Simulation summary

1. TaNbAsP (Imm2), -2.4% biaxial strain in the (010) plane: optB86b-vdW volume 16.3 Å3/atom
2. wurtzite CdTe (P6<sub>3</sub>mc, No. 186): DFT (PBEsol) volume 33.9 Å3/atom; vs expt.: CdTe (F-43m): volume 34.01 Å³/atom (diffraction)
3. perovskite GdScO<sub>3</sub>: PBE+U volume 12.8 Å3/atom; vs expt.: volume 12.47 Å³/atom (diffraction)
4. InGaTeSe (Ima2, No. 46), +2% uniaxial strain along [100]: MACE-MPA-0 (machine-learned potential) volume 29.7 Å3/atom
5. NaAgCrO3 (Fddd): PBE+U volume 11.6 Å3/atom
6. MoIr (R-3m), +3% biaxial strain in the (0001) plane: SevenNet-0 (machine-learned potential) volume 15.6 Å3/atom; vs expt.: unstrained MoIr (Pmma): volume 14.64 Å³/atom (diffraction)
7. PtAl<sub>3</sub> (Cmmm, No. 65): DFT (PBE) volume 15.4 Å3/atom
8. ordered In<sub>0.75</sub>Ga<sub>0.25</sub>N (C2/m, No. 12), +0.8% biaxial strain in the (001) plane: PET-MAD-S 1.6 (machine-learned potential) volume 11.9 Å3/atom
9. ordered Ta<sub>0.5</sub>Nb<sub>0.5</sub>O<sub>2</sub> (Pmn2<sub>1</sub>, No. 31): SevenNet-0 (machine-learned potential) volume 12.1 Å3/atom
10. MgCu2-type SrAl2 (Fd-3m): RPBE volume 24.0 Å3/atom
11. Cs<sub>3</sub>TaO<sub>8</sub> (I-42m, No. 121), +1.5% biaxial strain in the (110) plane: r2SCAN meta-GGA volume 19.4 Å3/atom
12. MgY<sub>2</sub>GeS<sub>6</sub> (P-6m2, No. 187): DFT (PBEsol) volume 22.8 Å3/atom
13. TaNb<sub>5</sub>CN<sub>5</sub> (P3m1, No. 156): PET-OMAD-S (machine-learned potential) volume 10.6 Å3/atom
14. HfZrS<sub>3</sub>Se (P3m1, No. 156), +3.6% biaxial strain in the (0001) plane: PBE+D3(BJ) volume 23.6 Å3/atom
15. ordered Si<sub>0.5</sub>Sn<sub>0.5</sub> (Imm2, No. 44), -1.2% biaxial strain in the (001) plane: MACE-MPA-0 (machine-learned potential) volume 27.0 Å3/atom
16. TiCu<sub>3</sub>Al<sub>8</sub> (C222, No. 21): EAM (force field) (remark: doubtful: it relaxed to a cell whose proportions differ from the given one's by over 8%) volume 16.8 Å3/atom
17. CoNi<sub>2</sub>TeO<sub>6</sub> (R3, No. 146): MACE-MPA-0 (machine-learned potential) volume 11.0 Å3/atom
18. Ni (Fm-3m): DFT-LDA volume 10.0 Å3/atom; vs expt.: volume 10.94 Å³/atom (293 K, diffraction)
19. K<sub>6</sub>NI<sub>3</sub> (Fm-3m, No. 225): PBEsol+D3 volume 40.5 Å3/atom
20. Li<sub>2</sub>VNbO<sub>6</sub> (Fm-3m, No. 225): PET-OMat-S (machine-learned potential) volume 11.5 Å3/atom
21. GaSn11 (Cm), -2.4% biaxial strain in the (001) plane: DFT (PBEsol) volume 25.5 Å3/atom
22. Sc<sub>2</sub>VC<sub>4</sub> (Ibam, No. 72): DFT (PBE) volume 11.5 Å3/atom
23. cubic BaTiO<sub>3</sub>, +0.75% biaxial strain in the (110) plane: PET-OMat-S (machine-learned potential) volume 13.3 Å3/atom; vs expt.: unstrained BaTiO3 (Pm-3m): volume 12.86 Å³/atom (diffraction)
24. MgO (Fm-3m, No. 225): rigid-ion Morse (force field) volume 9.5 Å3/atom; vs expt.: volume 9.33 Å³/atom (diffraction)